MnMg$_{2}$H$_{7}$ (space group C2/c, #15) by DFT (PBE) -> crystallographic density D$_{x}$ 2.49 g cm⁻³, energy relative to competing phases -6 meV atom⁻¹, cohesion energy 2.47 eV per atom
P$_{2}$Cl$_{3}$OBr$_{3}$ (space group P$\bar{1}$, #2) by r2SCAN+D4 -> formation energy per atom -0.85 eV per atom
ordered Hg$_{0.5}$Cd$_{0.5}$P$_{4}$ (space group P$\bar{1}$, #2) by hybrid DFT (HSE06) -> calculated min. direct gap 1.35 eV
V$_{3}$PN (space group Cmcm, #63) by DFT (PBE) -> crystallographic density D$_{x}$ 5.90 g cm⁻³, energy relative to competing phases 5 meV atom⁻¹, cohesion energy 5.94 eV per atom, electronic DOS g(E$_{F}$) 0.78 per eV per atom
CaBr$_{2}$ (space group C2/c, #15) by DFT (r2SCAN) -> high-frequency dielectric constant ε$_{∞}$ 2.81, minimum optical phonon frequency at q = 0 29 1/cm, top of the phonon spectrum at Γ with the LO–TO correction applied 250 1/cm
SnAuY (space group P6$_{3}$mc, #186) by DFT (r2SCAN) -> cell volume per atom 23.5 Å3/atom; vs experimental value: volume 22.87 Å³/atom (diffraction)
Cr$_{5}$O$_{4}$F$_{8}$ (space group Cm, #8) by r2SCAN+U -> crystallographic density D$_{x}$ 4.30 g cm⁻³, energy relative to competing phases 62 meV atom⁻¹, electronic DOS g(E$_{F}$) 0.16 per eV per atom
Be$_{11}$SiB$_{2}$C$_{4}$ (space group P3m1, #156) by r2SCAN+rVV10 -> cell volume per atom 7.3 Å3/atom
Cd2AuScTe4 (space group R-3m), start: r²SCAN by GW (G₀W₀@r2SCAN) -> calculated electronic band gap 2.05 eV
GaZnMg$_{2}$ (space group Fm$\bar{3}$m, #225) by DFT (r2SCAN) -> formation energy per atom -0.10 eV per atom
LiNiF4 (space group P21/c) by r2SCAN+U -> cell volume per atom 10.1 Å3/atom
Co$_{3}$Ta$_{2}$Si$_{4}$ (space group Cmce, #64) by DFT (r2SCAN) -> formation energy per atom -0.54 eV per atom